Computed values

DFT (r2SCAN) gives BaAuSF (space group Cmme) a pressure derivative of the band gap of -17.0 meV/GPa, a computed volumetric deformation potential of the energy gap of 0.89 eV, a computed aV (lowest direct gap) of 0.79 eV and a bulk modulus of 52.3 GPa. r2SCAN+U+rVV10 gives rhombohedral chromic chloride a pressure derivative of the band gap of -15.8 meV/GPa, a computed volumetric deformation potential of the energy gap of 0.32 eV, a computed aV (lowest direct gap) of 0.26 eV, a slope of ln(magnetic moment) vs. ln(volume) of 0.07 and a bulk modulus of 20.3 GPa. r2SCAN+rVV10 predicts that P3BrCl14 (space group I4/m) has a pressure derivative of the band gap of 113 meV/GPa, a computed volumetric deformation potential of the energy gap of -1.71 eV and a bulk modulus of 15.2 GPa. r2SCAN+rVV10 predicts that SrYAgTe2S (space group Cmcm) has a pressure derivative of the band gap of -57.7 meV/GPa, a computed volumetric deformation potential of the energy gap of 2.85 eV, a computed aV (lowest direct gap) of 2.10 eV and a bulk modulus of 49.3 GPa. DFT (r2SCAN) gives BaSnB12 (space group Fm-3m) a pressure derivative of the band gap of -17.4 meV/GPa, a computed volumetric deformation potential of the energy gap of 2.67 eV, a computed aV (lowest direct gap) of 2.67 eV and a bulk modulus of 153 GPa. r2SCAN+rVV10 predicts that tetragonal caesium lead bromide has a pressure derivative of the band gap of -132 meV/GPa, a computed volumetric deformation potential of the energy gap of 2.87 eV, a computed aV (lowest direct gap) of 2.87 eV and a bulk modulus of 21.8 GPa. In experiments on CsPbBr3 (orthorhombic perovskite, Pnma), the bulk modulus is 17.5 GPa (300 K, high-pressure synchrotron powder XRD). r2SCAN+rVV10 gives C10H10F4N3NbO (space group Cc) a pressure derivative of the band gap of -174 meV/GPa, a computed volumetric deformation potential of the energy gap of 3.12 eV and a bulk modulus of 17.9 GPa. r2SCAN+rVV10 predicts that KLaSiSe4 (space group P21) has a pressure derivative of the band gap of -110 meV/GPa, a computed volumetric deformation potential of the energy gap of 2.53 eV and a bulk modulus of 23.1 GPa. r2SCAN+rVV10 gives Sr3Sb2 (space group P-3m1) a pressure derivative of the band gap of -113 meV/GPa, a computed volumetric deformation potential of the energy gap of 3.46 eV, a computed aV (lowest direct gap) of -0.40 eV and a bulk modulus of 30.6 GPa. DFT (r2SCAN) gives chalcopyrite zinc tin nitride (space group I-42d) a pressure derivative of the band gap of 16.0 meV/GPa, a computed volumetric deformation potential of the energy gap of -2.42 eV, a computed aV (lowest direct gap) of -2.42 eV and a bulk modulus of 151 GPa. r2SCAN+U predicts that VSbF5 (space group C2/c) has a pressure derivative of the band gap of -4.5 meV/GPa, a computed volumetric deformation potential of the energy gap of 0.15 eV, a computed aV (lowest direct gap) of 0.16 eV, a slope of ln(magnetic moment) vs. ln(volume) of 0.04 and a bulk modulus of 33.0 GPa. r2SCAN+rVV10 gives KLiCu2Cl4 (space group I222) a pressure derivative of the band gap of -127 meV/GPa, a computed volumetric deformation potential of the energy gap of 2.19 eV, a computed aV (lowest direct gap) of 0.60 eV and a bulk modulus of 17.3 GPa. DFT (r2SCAN) gives ZrO2 (space group Pbca) a pressure derivative of the band gap of 19.0 meV/GPa, a computed volumetric deformation potential of the energy gap of -3.37 eV, a computed aV (lowest direct gap) of -3.37 eV and a bulk modulus of 177 GPa. Experiment gives ZrO2 (Pbca) a bulk modulus of 290 GPa (OI). DFT (r2SCAN) predicts that VS (vanadium(II) sulfide) (space group P63/mmc) has a pressure derivative of the band gap of -24.7 meV/GPa, a computed volumetric deformation potential of the energy gap of 2.36 eV, a computed aV (lowest direct gap) of 2.14 eV, a slope of ln(magnetic moment) vs. ln(volume) of 0.50 and a bulk modulus of 95.6 GPa. r2SCAN+rVV10 predicts that C26H30Co2N16O6 (space group P-1) has a pressure derivative of the band gap of 7.5 meV/GPa, a computed volumetric deformation potential of the energy gap of -0.12 eV, a computed aV (lowest direct gap) of -0.29 eV, a slope of ln(magnetic moment) vs. ln(volume) of -0.02 and a bulk modulus of 16.1 GPa. DFT (r2SCAN) predicts that InPO4 (space group Pnma) has a pressure derivative of the band gap of 58.8 meV/GPa, a computed volumetric deformation potential of the energy gap of -5.90 eV, a computed aV (lowest direct gap) of -7.12 eV and a bulk modulus of 100 GPa. In the lab, InPO4 (Cmcm) shows a bulk modulus of 97 GPa (powder, synchrotron XRD in a diamond anvil cell). DFT (r2SCAN) predicts that Ba4InNbO8 (space group Cmmm) has a pressure derivative of the band gap of -7.5 meV/GPa, a computed volumetric deformation potential of the energy gap of 0.82 eV, a computed aV (lowest direct gap) of 1.27 eV and a bulk modulus of 110 GPa. r2SCAN+U gives GaVMoO6 (space group P42nm) a pressure derivative of the band gap of -4.9 meV/GPa, a computed volumetric deformation potential of the energy gap of 1.20 eV, a computed aV (lowest direct gap) of 1.20 eV, a slope of ln(magnetic moment) vs. ln(volume) of 0.53 and a bulk modulus of 245 GPa. DFT (r2SCAN) predicts that BiCuW2O8 (space group P-1) has a pressure derivative of the band gap of -36.7 meV/GPa, a computed volumetric deformation potential of the energy gap of 2.93 eV, a computed aV (lowest direct gap) of 1.95 eV and a bulk modulus of 79.8 GPa. DFT (r2SCAN) gives Sc2(CN2)3 (scandium carbodiimide) (space group R-3c) a pressure derivative of the band gap of 6.1 meV/GPa, a computed volumetric deformation potential of the energy gap of -0.44 eV, a computed aV (lowest direct gap) of -0.11 eV and a bulk modulus of 71.7 GPa. r2SCAN+rVV10 gives BiTeI (bismuth tellurium iodide) (space group P3m1) a pressure derivative of the band gap of -68.4 meV/GPa, a computed volumetric deformation potential of the energy gap of 1.33 eV, a computed aV (lowest direct gap) of 2.06 eV and a bulk modulus of 19.5 GPa. Experimentally, BiTeI (P3m1) has a bulk modulus of 20.5 GPa (third-order Birch-Murnaghan fit). DFT (r2SCAN) gives EuHP4O12 (space group P-1) a pressure derivative of the band gap of 17.0 meV/GPa, a computed volumetric deformation potential of the energy gap of -0.47 eV, a computed aV (lowest direct gap) of -0.56 eV, a slope of ln(magnetic moment) vs. ln(volume) of 0.02 and a bulk modulus of 27.8 GPa. DFT (r2SCAN) gives CaHf2WO8 (space group Cmmm) a pressure derivative of the band gap of 14.8 meV/GPa, a computed volumetric deformation potential of the energy gap of -2.88 eV, a computed aV (lowest direct gap) of -3.79 eV and a bulk modulus of 195 GPa. DFT (r2SCAN) predicts that SrGa2SiO6 (space group C2/c) has a pressure derivative of the band gap of 18.3 meV/GPa, a computed volumetric deformation potential of the energy gap of -1.28 eV, a computed aV (lowest direct gap) of -1.64 eV and a bulk modulus of 70.3 GPa. DFT (r2SCAN) gives SrPtRhO6 (space group P312) a pressure derivative of the band gap of 0.4 meV/GPa, a computed volumetric deformation potential of the energy gap of -0.04 eV, a computed aV (lowest direct gap) of -0.08 eV, a slope of ln(magnetic moment) vs. ln(volume) of 0.19 and a bulk modulus of 94.4 GPa. r2SCAN+rVV10 gives C13H21NaO4 (space group P1) a pressure derivative of the band gap of -55.9 meV/GPa, a computed volumetric deformation potential of the energy gap of 0.62 eV, a computed aV (lowest direct gap) of 0.62 eV and a bulk modulus of 11.1 GPa. r2SCAN+U gives CuFe2Ti3(PO4)6 (space group P1) a pressure derivative of the band gap of -0.7 meV/GPa, a computed volumetric deformation potential of the energy gap of 0.09 eV, a computed aV (lowest direct gap) of 0.14 eV, a slope of ln(magnetic moment) vs. ln(volume) of -0.02 and a bulk modulus of 130 GPa. DFT (r2SCAN) predicts that Ba3Ga2SnO8 (space group P-3m1) has a pressure derivative of the band gap of 68.9 meV/GPa, a computed volumetric deformation potential of the energy gap of -7.24 eV, a computed aV (lowest direct gap) of -6.77 eV and a bulk modulus of 105 GPa. r2SCAN+rVV10 gives C7H12O2 (space group P21) a pressure derivative of the band gap of -84.1 meV/GPa, a computed volumetric deformation potential of the energy gap of 0.96 eV, a computed aV (lowest direct gap) of 1.00 eV and a bulk modulus of 11.4 GPa. DFT (r2SCAN) gives KAlSiO4 (space group P31c) a pressure derivative of the band gap of 52.8 meV/GPa, a computed volumetric deformation potential of the energy gap of -3.30 eV, a computed aV (lowest direct gap) of -3.30 eV and a bulk modulus of 62.5 GPa. In the lab, it shows a bulk modulus of 59.7 GPa (by x-ray diffraction under pressure, on a single crystal). DFT (r2SCAN) predicts that Sr2AlO3F (space group P4/nmm) has a pressure derivative of the band gap of 42.1 meV/GPa, a computed volumetric deformation potential of the energy gap of -4.91 eV, a computed aV (lowest direct gap) of -5.16 eV and a bulk modulus of 117 GPa. DFT (r2SCAN) predicts that Ta2Ni3S8 (space group Pbam) has a pressure derivative of the band gap of -23.3 meV/GPa, a computed volumetric deformation potential of the energy gap of 0.74 eV, a computed aV (lowest direct gap) of 1.59 eV and a bulk modulus of 31.8 GPa.